DFT results

crystal  symmetry  system  theory  remark  result  measured
RbKNiF6  F-43m, #216  -  PBE  doubtful: it includes the strain energy of another functional's geometry  energy of mixing from K2NiF6 and Rb2NiF6 in the Fm-3m structure 3.889 meV/atom  -
Pb6S5Se  P-3m1  (10-10) surface, 7.4 Å film  PBEsol  -  ionization potential 5.15 eV  -
Sc2AlN3 (10-10)  P-3m1, #164  5.4 Å film  PBEsol  -  ionization potential 5.01 eV  -
Nb2W2S5Te3  Cm  -  PBE+D3(BJ)  -  mean distance from W to its 3 nearest neighbours 2.409 Å; mean distance from Nb to its 3 nearest neighbours 2.433 Å  -
Co3Al2Fe  P-3m1, #164  -  PBE  -  density of states within about 0.4 eV of the Fermi level 0.435 states/eV per atom; spin polarisation near the Fermi level 17.99 %; largest spin moment on one atom 2.699 μB; Drude plasma energy (mean over directions) 3.792 eV; Drude plasma energy (in the basal plane) 4.074 eV; Drude plasma energy (along c) 3.153 eV  -
Mo2SSe3  P2_1/m, #11  two-dimensional (2D) nanosheet, 1 layer  GLLB-SC  -  hole mass (harmonic mean over directions) 0.634 m_e  -
ReNCl4  I4  -  r²SCAN+rVV10  -  lattice constant a 8.185 Å; lattice constant c 4.015 Å  a = 8.267, c = 4.051 Å (crystal structure determination)
SnPtS3Se  Pm, #6  two-dimensional (2D) nanosheet, 2 layers  PBE+D3(BJ)  -  hole mass (harmonic mean over directions) 0.767 m_e  -
Ti2AgZn (110)  P4/mmm, #123  8.0 Å film  LDA  -  net moment 0.23 μB per atom  -
Zn2GaAl3O8  R-3m, #166  Li_Zn, 1 in 4  PBEsol  -  net spin moment of the cell 0.992 μB; largest spin moment on one atom 0.131 μB  -
SnGeO4  Pnc2, #30  V_O⁰ (next to 2 Ge and 1 Sn), 24-atom cell  PBEsol  -  theoretical widest gap near the Fermi level 1.311 eV; theoretical gap between filled and empty levels 1.311 eV  -
BAlN2  P-4m2, #115  O_N, under -1% of biaxial strain in the (001) plane (on the ordered crystal's own axes), 6.25% O  PBEsol  -  lattice constant a 2.769 Å; lattice constant c 4.168 Å; mean distance from the doped site to its 4 nearest neighbours 1.894 Å; change in volume per atom 0.125 %  -
BiTaTe4  Pmn2_1, #31  -  SevenNet-0 (machine-learned potential)  doubtful: it relaxed to a cell whose proportions differ from the given one's by over 8%; without LO-TO splitting  top optical phonon 131 cm⁻¹  -
LiCd  Fd-3m, #227  Ga_Li, 1 in 16  LDA  -  substitution energy 0.32 eV  -
HfZr4CN4  Cm  neutral C interstitial, 30-atom cell, from the pure elements  PBE  -  defect formation energy 4.35 eV  -
YBr  P-3m1  La substituting for Y, 12.5% La  rVV10  -  density of states within about 0.4 eV of the Fermi level 0.930 states/eV per atom  -